DFT results

At the PBEsol level, a nanosheet of InSe shows a lattice parameter along the a axis of 3.999 Å, a b lattice parameter of 6.920 Å, an avg. NN distance r_NN of 2.640 Å, a geometric thickness (center to center of the outermost atoms) of 5.339 Å and a mean separation ⟨d⟩ between indium and its 4 closest neighbors of 2.674 Å.
According to LDA, Pb substituting for As (site 2 of 2) in TiP-type ZrAs [P63/mmc] (1 in 16) has a density of electronic states g(E) within roughly 0.4 eV on either side of the Fermi level of 0.374 states/eV per atom.
In experiments on NbN (Fm-3m), the volume is 10.50 Å³/atom (diffraction). At the rVV10 level, NbN [Fm-3m] shows a V/N of 11.3 Å³ per atom.
According to MACE-MPA-0 (machine-learned potential), Mo-site In (In(Mo)) (site 2 of 2) in Mo2NbS8Zr [P3m1, No. 156] (1 in 6) (remark: doubtful: it includes the strain energy of another functional's geometry) has an energy of substitution of 3.34 eV.